formula	symmetry	system	method	remark	result	measured
V3Ni2Si	Fd-3m	-	r²SCAN	-	formation energy per atom -0.35 eV/atom	-
Tl2Ti4O9	C2/m	-	r2SCAN+rVV10	-	formation energy per atom -2.87 eV/atom	-
BiNiO3	R3	-	HSE	the magnetic order is undecided	maximum local magnetic moment 1.64 μB; spontaneous magnetization 0.00 T; min(E_non-FM) − E_FM -1 meV per magnetic atom	BiNiO3 (P-1): ordered moment 1.76 μB (for Ni, 5 K, neutron powder diffraction)
LiBaCuGeSe4	I-4	-	r2SCAN+rVV10	-	formation energy per atom -1.07 eV/atom	-
Lu2RuO5	P21/c	-	r²SCAN	the magnetic order is undecided	maximum local magnetic moment 1.10 μB; spontaneous magnetization 0.25 T; min(E_non-FM) − E_FM -1 meV per magnetic atom	-
MnP-type PtGe	-	-	the RPA on formation and cohesion (on r2SCAN's orbitals)	-	RPA formation energy -0.45 eV/atom; E_coh (RPA) 5.17 eV/atom	formation enthalpy -90.79 kJ/mol (direct synthesis calorimetry)
Ba2Ge2Bi	P63/mmc	-	r²SCAN	-	V/N 33.6 Å³/atom	-
NiAs-type NiS	-	double counting: fixed, kelvin: 600	PBEsol+DMFT at 600 K with a fixed double counting	-	magnetic-ion PDOS normalized to the total DOS at the poorer DMFT gap edge (0 when the gap is absent or determined by a wide band) 0.00 %	-
SnMoO3	P21/c	-	r2SCAN+rVV10	-	formation energy per atom -1.79 eV/atom	-
ErNi2ScO5	P-1	-	PET-OMat, harmonic, on a structure that the potential relaxed and DFT didn't	-	wavenumber of the lowest-lying q = 0 optical phonon computed with an ML potential (negative for an unstable mode) 43 cm^-1; highest zone-centre mode wavenumber from an ML force field neglecting LO/TO splitting 622 cm^-1; lowest cell-doubling zone-boundary phonon frequency (MLIP, imaginary modes shown as negative) 22 cm^-1; most negative phonon frequency (MLIP, 0 if no imaginary modes) 0 cm^-1; upper limit of the phonon spectrum predicted by an ML potential 648 cm^-1; mean phonon frequency ⟨ω⟩ (MLIP) 315 cm^-1	-
BiMnF6	P21/m	-	r2SCAN+U+rVV10	-	formation energy per atom -2.68 eV/atom	-
La15Ge9O	P63mc	-	r²SCAN	the magnetic order is undecided	maximum local magnetic moment 0.11 μB; spontaneous magnetization 0.04 T; magnitude of the spin polarization at the Fermi level 20 %	-
CoGaNbS5	P21/m	-	r2SCAN+rVV10	-	maximum local magnetic moment 1.77 μB; spontaneous magnetization 0.00 T; magnitude of the spin polarization at the Fermi level 0.00 %; min(E_non-FM) − E_FM -14.9 meV per magnetic atom	-
Sc2MoMn6	I41/amd	-	r²SCAN	-	modulus of elasticity in shear 62 GPa; Young's modulus of elasticity 144 GPa	-
Li2CoFeAlS5	P1	-	the RPA on formation and cohesion (on r2SCAN's orbitals)	-	E_coh (RPA) 3.85 eV/atom	-
Li10Fe6V(PO4)8	P1	-	r2SCAN+U	-	theoretical minimum direct band gap 2.17 eV	-